Simulation summary

CdZnS2 (P3m1), +1% biaxial strain in the (0001) plane | DFT-PBEsol | minimum optical phonon frequency ω_min at the Γ point (imaginary modes negative): 34.80 cm-1
rhombohedral KLiBr3 (R-3c, no. 167) | PET-OMat-S (machine-learned potential) | minimum optical phonon frequency ω_min at the Γ point (imaginary modes negative): 27.08 cm-1
rhombohedral ordered Cd0.6Zn0.4S0.8Se0.2 (R3m, no. 160) | Stillinger-Weber (force field) | minimum optical phonon frequency ω_min at the Γ point (imaginary modes negative): 48.60 cm-1
titanium ditelluride (TiTe2), 2D form | PET-MAD-S 1.6 (machine-learned potential) | minimum optical phonon frequency ω_min at the Γ point (imaginary modes negative): 91.40 cm-1
L12 Ag3Au (Pm-3m, no. 221) | DFT-PBEsol | minimum optical phonon frequency ω_min at the Γ point (imaginary modes negative): 104.0 cm-1
tetragonal RhCoAl2 (P4/mmm, no. 123) | DFT (r2SCAN) | minimum optical phonon frequency ω_min at the Γ point (imaginary modes negative): 177.2 cm-1
wurtzite HgTe (P63mc), +2.4% biaxial strain in the (11-20) plane, other dimensions held | SevenNet-l3i5 (machine-learned potential) | minimum optical phonon frequency ω_min at the Γ point (imaginary modes negative): 23.77 cm-1
orthorhombic ordered Si0.5Sn0.5 (Pmma, no. 51) | DFT (r2SCAN) | minimum optical phonon frequency ω_min at the Γ point (imaginary modes negative): 13.58 cm-1
monoclinic ordered BiScSe1.5Te1.5 (Cm, no. 8) | PET-OMat-S+D3(BJ) (machine-learned potential) | minimum optical phonon frequency ω_min at the Γ point (imaginary modes negative): 31.97 cm-1
NaBiTi2O6 (R3), +1.6% uniaxial strain along [0001], other dimensions held | DFT (r2SCAN) | minimum optical phonon frequency ω_min at the Γ point (imaginary modes negative): 90.06 cm-1 | ⟨ε∞⟩: 5.795 | isotropically averaged refractive index n(λ → ∞): 2.407 | extraordinary minus ordinary refractive index: -0.232 [expt.: Na0.5Bi0.5TiO3 (alloy, R3c): refractive index 2.346 (film, at 2066 nm, ellipsometry)]
pyrochlore Lu2Hf2O7 (Fd-3m) | DFT-PBEsol | minimum optical phonon frequency ω_min at the Γ point (imaginary modes negative): 17.64 cm-1
orthorhombic ordered Ge0.125Si0.875 (Pmm2, no. 25), [100], [010] shear strain component = +1.5% | DFT (LDA) | minimum optical phonon frequency ω_min at the Γ point (imaginary modes negative): 108.9 cm-1
tetragonal LiMgP (P4/nmm, no. 129) | PET-OMat-S (machine-learned potential) | minimum optical phonon frequency ω_min at the Γ point (imaginary modes negative): -112.0 cm-1
orthorhombic ordered Si0.5Ge0.5 (Pmma, no. 51), under biaxial strain of -3% in the (100) plane | PET-OMAD-S (machine-learned potential) | minimum optical phonon frequency ω_min at the Γ point (imaginary modes negative): 82.49 cm-1
dhcp aluminum (P6_3/mmc, no. 194), under biaxial strain of +1% in the (0001) plane | CHGNet 0.3.0 (machine-learned potential) | minimum optical phonon frequency ω_min at the Γ point (imaginary modes negative): 37.82 cm-1
RbLiTa2O6 (Pmm2) | SevenNet-0 (machine-learned potential) | minimum optical phonon frequency ω_min at the Γ point (imaginary modes negative): 70.92 cm-1
tungsten disulfide (WS2), 2D form, biaxial in-plane strain ε = +1.6% | DFT (r2SCAN) | minimum optical phonon frequency ω_min at the Γ point (imaginary modes negative): 289.6 cm-1
tetragonal HfVO4 (I-4m2, no. 119) | SevenNet-0 (machine-learned potential) | minimum optical phonon frequency ω_min at the Γ point (imaginary modes negative): -232.1 cm-1
AgAlSeS (I212121) | DFT-PBEsol | minimum optical phonon frequency ω_min at the Γ point (imaginary modes negative): 12.40 cm-1 | ⟨ε∞⟩: 6.709 | isotropically averaged refractive index n(λ → ∞): 2.590
monoclinic ordered HgTe0.25Se0.25S0.5 (Cm, no. 8) | revPBE | minimum optical phonon frequency ω_min at the Γ point (imaginary modes negative): 15.90 cm-1
Ru5Ir (R32) | DFT-PBEsol | minimum optical phonon frequency ω_min at the Γ point (imaginary modes negative): 161.3 cm-1
trigonal copper gallium sulfide (CuGaS2) (P3m1, no. 156) | DFT-PBE | minimum optical phonon frequency ω_min at the Γ point (imaginary modes negative): 61.00 cm-1
rhombohedral ordered AlP0.25As0.75 (R3m, no. 160), under biaxial strain of -1.5% in the (0001) plane | DFT-PBEsol | minimum optical phonon frequency ω_min at the Γ point (imaginary modes negative): 57.15 cm-1 | ⟨ε∞⟩: 9.150 | isotropically averaged refractive index n(λ → ∞): 3.025 | extraordinary minus ordinary refractive index: 0.025
V2MoRu (Fm-3m), at 3 GPa | DFT (r2SCAN) | minimum optical phonon frequency ω_min at the Γ point (imaginary modes negative): 206.4 cm-1